First-principles data

HSE06 run on orthorhombic praseodymium scandate (remark: 4f moments left out) finished: net spin moment = 0.00 μB per atom
r²SCAN+rVV10 run on rhombohedral ordered GeTe0.875S0.125 in R3m finished: net spin moment = 0.00 μB per atom
r2SCAN run on tetragonal Sc-Ga-Bi compound Sc5Ga2Bi in I4/mcm finished: net spin moment = 0.25 μB per atom
optB86b-vdW run on TmBi2O4Cl in P4/mmm (remark: 4f moments left out) finished: net spin moment = 0.00 μB per atom
r²SCAN+U run on O3-VNaO2 finished: net spin moment = 0.00 μB per atom
r2SCAN run on Bi3AsSe3 in P21/m finished: net spin moment = 0.00 μB per atom
r2SCAN run on rhombohedral ordered Sr0.25Ca0.75O in R-3m finished: net spin moment = 0.00 μB per atom
r2SCAN run on monoclinic Pd4AuB (palladium gold boride) in C2/m finished: net spin moment = 0.00 μB per atom
r2SCAN run on tetragonal Ni5Zn2Sb (nickel zinc antimonide) in I4/mmm finished: net spin moment = 0.00 μB per atom
HSE06 run on cubic ordered Cd0.25Zn0.75Te in P-43m finished: net spin moment = 0.00 μB per atom
r2SCAN run on Ta3Mo in Fm-3m finished: net spin moment = 0.00 μB per atom
HSE06 run on zinc silicate phase II finished: net spin moment = 0.00 μB per atom
r²SCAN+rVV10 run on Rb3MgH5 in I4/mcm finished: net spin moment = 0.00 μB per atom
HSE06 run on tetragonal barium ditelluride in I4/mcm finished: net spin moment = 0.00 μB per atom
r²SCAN+rVV10 run on orthorhombic La2ZnO4 (lanthanum zinc oxide) in Pnma finished: net spin moment = 0.00 μB per atom
r2SCAN run on orthorhombic TiW2Si6 (titanium tungsten silicide) in C222 finished: net spin moment = 0.00 μB per atom
PBEsol run on tetragonal BaCo2Ge2 (barium cobalt germanide) in I4/mmm finished: net spin moment = 0.00 μB per atom
r2SCAN run on monoclinic SrSn3S4 (strontium tin sulfide) in Pm finished: net spin moment = 0.00 μB per atom
r²SCAN+U run on mullite-type Al2Ga2Bi2O9 finished: net spin moment = 0.00 μB per atom
HSE06+D3 run on rhombohedral CaBi2Se4 (calcium bismuth selenide) in R-3m finished: net spin moment = 0.00 μB per atom
r²SCAN+rVV10 run on orthorhombic Ag2GeTeS2 in Imm2 finished: net spin moment = 0.00 μB per atom
r2SCAN run on trigonal Mn4FeGe3 (manganese iron germanide) in P-31m finished: net spin moment = 1.88 μB per atom [observed: Mn0.8Fe0.2Ge0.6 (alloy, P63/mcm): saturation moment per atom = 1.469 μB (saturation moment per metal atom)]
r2SCAN run on orthorhombic MnLa2O2Se2 in Cmc21 finished: net spin moment = 0.00 μB per atom
r2SCAN run on hexagonal La-Pd-Sn compound LaPd6Sn4 in P-6m2 finished: net spin moment = 0.00 μB per atom
r²SCAN+rVV10 run on monoclinic Na3Sn4S8 (sodium tin sulfide) in P2/m finished: net spin moment = 0.00 μB per atom
r²SCAN+rVV10 run on orthorhombic Dy3GaO6 (dysprosium gallium oxide) in Cmc21 (remark: 4f moments left out) finished: net spin moment = 0.00 μB per atom
r²SCAN+U run on O′3-type Co2Na3SbO6 (remark: the magnetic order is undecided) finished: net spin moment = 0.50 μB per atom
r2SCAN run on cubic Ta-Mo-Os compound Ta2MoOs in Fm-3m finished: net spin moment = 0.00 μB per atom
r2SCAN run on alpha-titanium aluminum carbide 312 finished: net spin moment = 0.00 μB per atom
HSE06 run on tetragonal ordered Mg0.25Cd0.75Se in I-42m finished: net spin moment = 0.00 μB per atom
r²SCAN+rVV10 run on orthorhombic Li2Pd2Si (lithium palladium silicide) in Fddd finished: net spin moment = 0.00 μB per atom
r2SCAN run on tetragonal La2Pt4AlSi3 (lanthanum platinum aluminum silicide) in P-4m2 finished: net spin moment = 0.00 μB per atom